Computed values

r2SCAN+U gives Al1 Na2 Ni1 O4 (No. 10) (remark: the magnetic order is undecided) a max. atomic moment of 0.99 μ_B, a net magnetization of 0.15 T and a ferromagnetic stabilization energy relative to the lowest competing magnetic order of 0.0 meV per magnetic atom.
r2SCAN gives Cs1 O4 Pu1 (No. 127) a max. atomic moment of 0.97 μ_B, a net magnetization of 0.00 T and a ferromagnetic stabilization energy relative to the lowest competing magnetic order of -11.9 meV per magnetic atom.
Measurements on Fe3RhN (Pm-3m) find a net moment of 1.66 μB/atom (from the saturation magnetisation). r2SCAN+rVV10 gives antiperovskite Fe3RhN (No. 221) a max. atomic moment of 2.73 μ_B, a net magnetization of 1.99 T, an absolute DOS spin polarization at EF of 77 % and a ferromagnetic stabilization energy relative to the lowest competing magnetic order of 120 meV per magnetic atom.
r2SCAN+U gives Rb2FeI3Br (P21) (remark: the magnetic order is undecided) a max. atomic moment of 3.55 μ_B, a net magnetization of 0.14 T and a ferromagnetic stabilization energy relative to the lowest competing magnetic order of 0.0 meV per magnetic atom.
r2SCAN predicts that Ni2In-type MnNiGe has a max. atomic moment of 3.76 μ_B, a net magnetization of 0.00 T, an absolute DOS spin polarization at EF of 0.0 % and a ferromagnetic stabilization energy relative to the lowest competing magnetic order of -18 meV per magnetic atom.
r2SCAN predicts that Mg1 O4 Ti2 (No. 160) has a max. atomic moment of 0.63 μ_B, a net magnetization of 0.00 T, an absolute DOS spin polarization at EF of 0.0 % and a ferromagnetic stabilization energy relative to the lowest competing magnetic order of -11 meV per magnetic atom.
r2SCAN+rVV10 gives Cd1 Mn2 O1 Se2 (No. 119) a max. atomic moment of 3.88 μ_B, a net magnetization of 0.00 T and a ferromagnetic stabilization energy relative to the lowest competing magnetic order of -199 meV per magnetic atom.
r2SCAN predicts that Ti3TlH3 (Pm-3n) has a max. atomic moment of 0.31 μ_B, a net magnetization of 0.26 T, an absolute DOS spin polarization at EF of 22 % and a ferromagnetic stabilization energy relative to the lowest competing magnetic order of 12 meV per magnetic atom.
As measured, Gd3 Ni2 (C2/m) has a net moment of 4.2 μB/atom (at 5 K, by magnetisation, on a polycrystal). PBE gives Gd3 Ni2 (No. 62) a max. atomic moment of 7.00 μ_B, a net magnetization of 0.00 T, an absolute DOS spin polarization at EF of 0.0 % and a ferromagnetic stabilization energy relative to the lowest competing magnetic order of -10 meV per magnetic atom.
r2SCAN predicts that Nb1 Sn13 (No. 10) (remark: the magnetic order is undecided) has a max. atomic moment of 0.33 μ_B, a net magnetization of 0.01 T, an absolute DOS spin polarization at EF of 2 % and a ferromagnetic stabilization energy relative to the lowest competing magnetic order of 0.0 meV per magnetic atom.
r2SCAN+U gives Ni1 O6 Sr3 Yb1 (No. 15) (remark: the magnetic order is undecided) a max. atomic moment of 1.02 μ_B and a net magnetization of 0.00 T.
r2SCAN+U gives As2 Co1 O7 (No. 5) a max. atomic moment of 0.95 μ_B, a net magnetization of 0.00 T and a ferromagnetic stabilization energy relative to the lowest competing magnetic order of -3 meV per magnetic atom.
r2SCAN+rVV10 gives Cl6 Cu1 Li1 Rb2 (No. 225) a max. atomic moment of 0.81 μ_B, a net magnetization of 0.00 T and a ferromagnetic stabilization energy relative to the lowest competing magnetic order of -38.6 meV per magnetic atom.
r2SCAN gives Ga1 In4 Rh1 U1 (No. 123) a max. atomic moment of 2.53 μ_B, a net magnetization of 0.00 T, an absolute DOS spin polarization at EF of 0.0 % and a ferromagnetic stabilization energy relative to the lowest competing magnetic order of -451 meV per magnetic atom.
r2SCAN predicts that Fe1 P1 Ru1 (No. 62) has a max. atomic moment of 1.72 μ_B, a net magnetization of 0.00 T, an absolute DOS spin polarization at EF of 0.0 % and a ferromagnetic stabilization energy relative to the lowest competing magnetic order of -40 meV per magnetic atom.
r2SCAN predicts that Cs4 Cu1 Ni3 O8 (No. 38) has a max. atomic moment of 0.70 μ_B.
r2SCAN+rVV10 predicts that PaCI (C2/m) (remark: the magnetic order is undecided) has a max. atomic moment of 0.30 μ_B, a net magnetization of 0.00 T, an absolute DOS spin polarization at EF of 0.0 % and a ferromagnetic stabilization energy relative to the lowest competing magnetic order of -1 meV per magnetic atom.
r2SCAN gives Ni1 S3 Ti1 (No. 148) a max. atomic moment of 1.28 μ_B, a net magnetization of 0.00 T and a ferromagnetic stabilization energy relative to the lowest competing magnetic order of -26.7 meV per magnetic atom.
When KAg2FeV2O8 (P-3) is measured, the ordered moment is 3 μB (for Fe, 1.5 K, neutron powder diffraction). r2SCAN gives KAg2FeV2O8 (P-3) a max. atomic moment of 3.92 μ_B, a net magnetization of 0.00 T and a ferromagnetic stabilization energy relative to the lowest competing magnetic order of -4 meV per magnetic atom.
r2SCAN gives Cl3 Co1 Li1 (No. 161) a max. atomic moment of 2.57 μ_B, a net magnetization of 0.00 T and a ferromagnetic stabilization energy relative to the lowest competing magnetic order of -43 meV per magnetic atom.
r2SCAN gives HfCrGe (I4/mmm) a max. atomic moment of 3.00 μ_B, a net magnetization of 0.00 T, an absolute DOS spin polarization at EF of 0.0 % and a ferromagnetic stabilization energy relative to the lowest competing magnetic order of -414 meV per magnetic atom.
r2SCAN predicts that B2 Mn1 W2 (No. 65) has a max. atomic moment of 2.81 μ_B, a net magnetization of 0.00 T, an absolute DOS spin polarization at EF of 0.0 % and a ferromagnetic stabilization energy relative to the lowest competing magnetic order of -27 meV per magnetic atom.
Measurements on Ca1 Mn2 Sb2 (P-3m1) find an ordered moment of 3.38 μB (for Mn, by neutron diffraction, on a powder, where another study found 2.8 μB). r2SCAN predicts that Ca1 Mn2 Sb2 (No. 109) has a max. atomic moment of 4.11 μ_B, a net magnetization of 0.00 T and a ferromagnetic stabilization energy relative to the lowest competing magnetic order of -306 meV per magnetic atom.
r2SCAN gives NiAs-type FeSb a max. atomic moment of 2.51 μ_B, a net magnetization of 0.00 T, an absolute DOS spin polarization at EF of 0.0 % and a ferromagnetic stabilization energy relative to the lowest competing magnetic order of -135.1 meV per magnetic atom.